Calculated properties

- Bi2Sb4SeTe8 [Cm]: SevenNet-l3i5+D3(BJ) (machine-learned potential) (remark: without LO-TO splitting) highest optical phonon frequency at Γ 165 cm-1
- FeB-type HfSi: MACE-MPA-0 (machine-learned potential) average volume per atom 17 Å^3/atom; vs experiment: volume 16.97 Å³/atom (diffraction)
- Ba2ScNbO6 [I4/mmm], using the Sr2ScNbO6 cell parameters: HSE06 calculated lowest direct band-gap energy E_dir 4.247 eV
- MgCr2O4 [Cmc2_1], uniaxial strain ε = -0.5% along [001]: CHGNet 0.3.0 (machine-learned potential) average volume per atom 10 Å^3/atom; vs experiment: unstrained MgCr2O4 (Fd-3m): volume 10.33 Å³/atom (diffraction)